Computed values

## ScTiSO$_6$ [P312, No. 149]
MACE-MPA-0 (machine-learned potential) results
compression modulus: 164 GPa

## HfReS2Se2 [P3m1], +1.5% biaxial strain in the (0001) plane
PBE+D3(BJ) results
near-Fermi-level density of states (DOS, window half-width ≈ 0.2 eV): 0.515 states/eV per atom
strain energy: 5.754 meV atom⁻¹
⟨σ$_∥$⟩ (tension positive): 3.100 GPa

## BiVC2 [P63mc]
PET-OMAD-S+D3(BJ) (machine-learned potential) results
remark: doubtful: it relaxed to a cell whose proportions differ from the given one's by over 8%; without LO-TO splitting
maximum zone-center phonon frequency (no LO-TO splitting): 759 1/cm

## monoclinic Cr$_3$Te$_4$, -2% (010) biaxial strain
GGA-PBE results
net spin moment: 1.42 μ_B/atom
measured: unstrained Cr3Te4 (monoclinic, C2/m): saturation moment per atom = 0.986 μB

## zinc telluride, -0.5% (001) biaxial strain
GGA-PBE results
remark: doubtful
average high-frequency dielectric constant: 9.044
orientationally averaged refractive index in the long-wavelength limit: 3.007
measured: unstrained ZnTe (F-43m): electronic permittivity = 7.28; unstrained ZnTe (cubic, point group -43m, F-43m): refractive index = 3.06 (single crystal, at 589 nm)

## LiTaTeO$_6$ [Imma, No. 74]
MACE-MPA-0 (machine-learned potential) results
volume: 15.4 Å^3/atom

## ZrTi$_3$O$_8$ [Cm, No. 8], shear strain of +4.5% between the [001] and [010] directions
PET-OMAD-S+D3(BJ) (machine-learned potential) results
strain energy: 3.519 meV atom⁻¹
stress in shear: 2.112 GPa

## B2 TiZn, +1.6% (001) biaxial strain
GGA-PBE results
strain energy: 2.280 meV atom⁻¹
⟨σ$_∥$⟩ (tension positive): 1.626 GPa

## InAlO$_3$ [R3c, No. 161], +3% (11$\bar{2}$0) biaxial strain
GGA-PBEsol results
calculated bandgap energy: 2.24 eV

## PbBrI [P3m1, No. 156], +1.6% (0001) biaxial strain
rev-vdW-DF2 results
strain energy: 1.604 meV atom⁻¹
⟨σ$_∥$⟩ (tension positive): 0.424 GPa

## HfTi$_3$O$_8$ [C2/m, No. 12], uniaxially strained by -0.75% along [001]
r²SCAN results
harmonic average of the effective mass of holes over crystal directions: 2.458 mₑ
strain energy: 0.290 meV atom⁻¹
uniaxial normal stress (compression negative): -1.143 GPa

## Si$_3$C$_2$Ge [Imm2, No. 44], -4.5% (001) biaxial strain
GGA-PBEsol results
volume: 12.2 Å^3/atom

## B2 HfRu [Pm$\bar{3}$m, No. 221]
SCAN results
volume: 16.4 Å^3/atom
measured: volume = 16.77 Å³/atom (diffraction)

## SrAgPO$_4$ [Cmcm, No. 63], in the CaAgPO$_4$ lattice
HSE06@PBE results
calculated bandgap energy: 3.77 eV

## In2GaSb2Bi [Cm]
PET-MAD-S 1.6 (machine-learned potential) results
ΔH$_f$: -0.17 eV per atom

## YGaN$_2$ [I4$_1$/amd, No. 141]
r²SCAN results
lowest optical phonon frequency at Γ (imaginary shown as negative): -255.8 1/cm